orthorhombic lanthanum yttriate was studied in HSE, where its calculated energy gap equals 6.31 eV.
Within HSE, Cs$_{3}$SbTe$_{4}$ [No. 217] is found to have a calculated energy gap of 1.64 eV.
LiRaF3 [Pm-3m] was studied in an optimally tuned hybrid with spin-orbit coupling, where its calculated energy gap equals 11.37 eV.
Within HSE, Ac$_{2}$InSe$_{4}$Br [No. 55] is found to have a calculated energy gap of 1.51 eV.
Ca2ZnN2 [I4/mmm] was studied in evGW0, where its calculated energy gap equals 2.04 eV. Experiment gives it a band gap of 1.6 eV (crystalline Ca2ZnN2, powder).
Within r²SCAN+U, barium manganese rhodium oxide (Ba$_{2}$MnRhO$_{6}$) [No. 225] is found to have a calculated energy gap of 0.00 eV.
Within HSE, cesium thallium zinc fluoride (Cs$_{2}$Tl$_{3}$Zn$_{2}$F$_{9}$) [No. 139] is found to have a calculated energy gap of 4.99 eV.
lithium thorium nitride (Li$_{2}$ThN$_{2}$) [No. 164] was studied in HSE, where its calculated energy gap equals 3.28 eV.
LiB3O5 [P1] was studied in r²SCAN0, where its calculated energy gap equals 9.81 eV. When LiB3O5 (Pna21) is measured, the band gap is 7.75 eV (298 K, direct).
lithium chromium molybdenum oxide (Li$_{4}$Cr$_{3}$MoO$_{8}$) [No. 5] was studied in HSE, where its calculated energy gap equals 3.22 eV.
barium hafnium selenide (Ba$_{2}$HfSe$_{4}$) [No. 139] was studied in HSE, where its calculated energy gap equals 1.19 eV.
rubidium iron zinc arsenide (RbFeZnAs$_{2}$) [No. 119] was studied in r²SCANh, where its calculated energy gap equals 0.93 eV.